r²SCAN run on monoclinic Zr5CN4 (C2/m), neutral vacancy on the N sublattice (site 2 of 2), 30-atom supercell finished: density of states N(E) averaged over approximately EF ± 0.4 eV = 0.299 states/eV per atom
HSE run on In3GaTe2Se2 (C2), (100) surface, 12.2 Å film (remark: doubtful: the cells may differ in a second way, such as a distortion that only some of them made, so their differences needn't come from the stated change) finished: calculated energy band gap = 0.96 eV
r²SCAN run on trigonal Cs2PtC2 (P-3m1) finished: calculated lowest direct band-gap energy E_dir = 1.398 eV
PBE+D3(BJ) run on CdSb2 (Pna21), (100) surface, 5.7 Å film (remark: doubtful: it includes the strain energy of another functional's geometry) finished: E_surf = 0.39 J/m²
GGA-PBEsol run on trigonal GaAl5N6 (P31m) finished: ε(0) = 8.9
PBE+D3(BJ) run on monoclinic HgPBr (Cm), 2D sheet, 1L nanosheet finished: cleaving energy = 0.39 J/m²
GGA-PBE run on rhombohedral AlNi (R-3m) finished: volume = 12.1 A^3/atom; vs measured: AlNi (Pm-3m): volume 11.96 Å³/atom (diffraction)
PET-OMAD-S (machine-learned potential) run on α-Sn (Fd-3m) finished: volume = 34.8 A^3/atom; vs measured: volume 34.19 Å³/atom (diffraction)
GGA-PBE run on PbSiC2 (P3m1), N substituting for C (next to 1 Si), 25% N finished: a-axis lattice constant = 3.298 Å, c-axis lattice parameter = 13.00 Å, mean nearest-neighbor distance dNN of the dopant site = 1.737 Å, ΔV_atom/V_atom = 6.220 %
HSE06@PBE run on rhombohedral ordered Ga0.5Al0.5N (R3m), (11-20) facet, 9.4 Å slab finished: electron affinity (EA) = 3.24 eV
GGA-PBEsol run on tetragonal ordered InP0.6As0.4 (I-4m2), (100) facet, 4.2 Å slab finished: ionization potential = 5.22 eV
r²SCAN run on CdHgBr4 (P-4m2), Ag substituting for Cd, under +2% of biaxial strain in the (001) plane, 1 in 4 finished: calculated maximum gap around the Fermi energy = 1.803 eV, calculated electronic gap between occupied and empty levels = 0.000 eV
PET-OMat-S (machine-learned potential) run on trigonal In2AlAsSb2 (P3m1), Sn on the In site (next to 1 As and 3 Sb), 1 in every 8 substituted finished: substitutional energy = 0.33 eV
LAK run on trigonal PbSbAsO6 (P312) finished: hole conductivity effective mass (directional harmonic mean) = 0.662 m0, ΔE_mix vs. P-31m PbSb2O6 and P-31m PbAs2O6 = 14.60 meV per atom
PET-MAD-S 1.6 (machine-learned potential) run on triclinic MgZn3Si4N8 (P1) finished: G_Hill = 119.2 GPa, modulus of elasticity (Hill average) = 296.8 GPa, frequency of the highest optical mode at Γ in the computed cell = 933.4 1/cm, ΔE_mix vs. Pna21 ZnSiN2 and Pna21 MgSiN2 = -1.357 meV per atom, Poisson's ratio (Voigt–Reuss–Hill average) = 0.244, isotropic aggregate VP = 8.895 km/s
PBE+D3(BJ) run on LuScO2Br2 (P4mm), Se substituting for Br (8-fold site), 1 in 8 (remark: doubtful) finished: total spin magnetic moment of the cell = 0.998 μB, largest local magnetic moment (spin contribution) = 0.484 μB
HSE run on GeSe2, (110) film, about 7 Å thick, with S for the outermost Se finished: calculated energy band gap = 0.00 eV
GGA-PBEsol run on AlB2As2P (P3m1), neutral Al vacancy (site 2 of 2), 48-atom cell, from the pure elements finished: energy of formation = -0.59 eV
r²SCAN run on Cu2GeSe3 (Cc) (remark: doubtful: the gap is so narrow that the bands may be crossed or inverted) finished: calculated lowest direct band-gap energy E_dir = 0.115 eV; vs measured: band gap 0.81 eV (300 K, optical absorption edge)
GGA-PBEsol run on trigonal CdZnSSe (P3m1), (11-20) facet, 6.0 Å slab finished: ⟨dNN⟩ = 2.371 Å, slab thickness d between the centres of the outermost atoms = 4.628 Å, separation of the closest pair of atoms = 2.261 Å
r²SCAN run on K (Im-3m), (110) surface, 11.1 Å film finished: density of states N(E) averaged over approximately EF ± 0.2 eV = 0.765 states/eV per atom
GGA-PBEsol run on face-centered cubic Pd, (111) facet, 11.4 Å slab (remark: doubtful: it includes the strain energy of another functional's geometry) finished: E_surf = 1.72 J/m²; vs measured: Pd (fcc, Fm-3m): mean surface energy 2.1 J/m²
PBE+SOC run on B1 HfC finished: calculated energy band gap = 0.00 eV
GGA-PBE run on CuPt-ordered GaP0.5As0.5, (11-20) facet, 6.0 Å slab finished: electron affinity (EA) = 4.78 eV
MACE-MPA-0 (machine-learned potential) run on Ca2SiCO6 (R32) finished: G_Hill = 27.78 GPa, modulus of elasticity (Hill average) = 72.97 GPa, frequency of the highest optical mode at Γ in the computed cell = 1334 1/cm, ΔE_mix vs. R-3c CaCO3 and R-3c CaSiO3 = 39.81 meV per atom, Poisson's ratio (Voigt–Reuss–Hill average) = 0.313, isotropic aggregate VP = 6.215 km/s
GGA-PBEsol run on monoclinic In4AlGaP4As2 (P2), Sn on the As site, 1 in every 4 substituted finished: a-axis lattice constant = 5.774 Å, b-axis length = 5.777 Å, c-axis lattice parameter = 9.385 Å, mean distance between the dopant and its 4 nearest neighbours = 2.727 Å, ΔV_atom/V_atom = 1.747 %
PW91 run on PdNiGe2 (P21/m), (010) surface, 7.1 Å film finished: density of states N(E) averaged over approximately EF ± 0.2 eV = 0.494 states/eV per atom
rev-vdW-DF2 run on IrCuAl2 (Cmme) finished: density of states N(E) averaged over approximately EF ± 0.2 eV = 0.084 states/eV per atom
SevenNet-l3i5 (machine-learned potential) run on trigonal HfZr2CN2 (P-3m1), neutral Hf-on-Zr antisite defect, supercell size: 24 atoms, reference: pure elements finished: energy of formation = -0.17 eV
GGA-PBE run on LiFeP (P4/nmm), (100) surface, 9.1 Å film (remark: doubtful) finished: E_surf = 1.65 J/m²
rev-vdW-DF2 run on rhombohedral SnBiSbTe4 (R3m), 2D sheet, 2 ML finished: ⟨dNN⟩ = 3.098 Å, thickness excluding van der Waals radii = 25.16 Å, mean interlayer d-spacing = 13.95 Å
r²SCAN run on rhombohedral SbAs (R3m), (11-20) facet, 6.1 Å slab finished: ionization potential = 5.07 eV